Simulation summary

Formula, Symmetry, Functional, Magnetic moment [μB/atom], lab value
Nb2Pt3Co3, P-4m2, r2SCAN, 0.17, -
NaYMn2O6, Pmn21, PBE+U, 0.60, -
LaYCo4Au4As4, Pm, PBEsol, 0.08, -
Y2MnNiO6, P-6m2, HSE06, 0.46, "Y2MnNiO6 (P21/c): saturation moment per atom = 0.485 μB (polycrystal, magnetisation at 5 K and 5 T)"